{"compound": "hexagonal NaSnBi", "space_group": "P63mc", "method": "PBEsol+SOC", "calculated band gap [eV]": 0.0}
{"compound": "trigonal PbSn2Te3", "space_group": "P-3m1", "method": "HSE06", "calculated smallest direct gap [eV]": 0.524}
{"compound": "rhombohedral Bi2Se2Te", "space_group": "R3m", "system": "(0001) plane strained biaxially by +3%", "method": "HSE06+D3", "calculated band gap [eV]": 0.6, "measured": "unstrained Bi2Se2Te (alloy, R-3m): band gap = 0.25 eV (ARPES at 10-80 K)"}
{"compound": "monoclinic Hf2NbTe6", "space_group": "C2/m", "method": "BEEF-vdW", "volume [Å³/atom]": 31}
{"compound": "monoclinic InGa4As4Sb", "space_group": "Cm", "method": "PBEsol", "calculated band gap [eV]": 0.0}
{"compound": "rhombohedral GaBP2", "space_group": "R3m", "method": "vdW-DF3-opt2", "formation energy [eV/atom]": -0.2}
{"compound": "α-B2O3", "space_group": "P3121", "system": "-1.5% uniaxial strain along [0001]", "method": "r2SCAN", "lattice constant a [Å]": 4.350, "lattice constant c [Å]": 8.230, "density [g/cm³]": 2.571, "mean distance to the nearest neighbour [Å]": 1.368, "shortest distance from B to its first shell of neighbours [Å]": 1.366, "longest distance from B to its first shell of neighbours [Å]": 1.374, "measured": "unstrained B2O3 (B2O3-I (hexagonal), P3121): density = 2.56 g/cm³; unstrained B2O3 (P3121): a = 4.336, c = 8.34 Å"}
{"compound": "tetragonal Zr5Cu3", "space_group": "P4/mmm", "method": "AM05", "density of states within about 0.2 eV of the Fermi level [states/eV per atom]": 0.814}